First-principles data

crystal, space group, case, theory, remark, volume [Å³ per atom], observed
Nb2RuPt3Si4, P-4m2, under 15 GPa, r2SCAN meta-GGA, -, 14.5, -
Cu5Zn4Tl, P4/mmm, -, DFT (PBEsol), -, 13.4, -
TiMn4In, F-43m, -, r²SCAN+rVV10, doubtful, 16.5, -
SiI3 (disilicon hexaiodide), R-3, -, vdW-DF2, -, 43.6, "volume = 40.90 Å³/atom (173 K, diffraction)"
NbAs2 (niobium diarsenide), C2/m, (100) plane strained biaxially by -2%, r2SCAN meta-GGA, -, 17.7, "unstrained NbAs2 (C2/m): volume = 18.01 Å³/atom (295 K, diffraction)"
MnAl6Pb2, P-62m, -, HISS, doubtful, 20.3, -
Hg3MgS4, Amm2, -, HSE06 hybrid DFT, -, 25.2, -
TiRh2Al5, Cm, under uniaxial strain of -1.6% in the [001] direction, PET-MAD-S 1.6 (machine-learned potential), doubtful: it relaxed to a cell whose proportions differ from the given one's by over 8%, 15.0, -
Ti5Ru4Al, P4/mmm, -, DFT (PBEsol), -, 14.4, -
Mg2ZrAu, I4/mmm, -, r2SCAN meta-GGA, -, 20.0, -
BeCd5Te6, P3m1, -, r2SCAN meta-GGA, -, 33.2, -
V2MoO8, Cmm2, -, PBEsol+U, -, 12.9, volume = 13.18 Å³/atom (diffraction)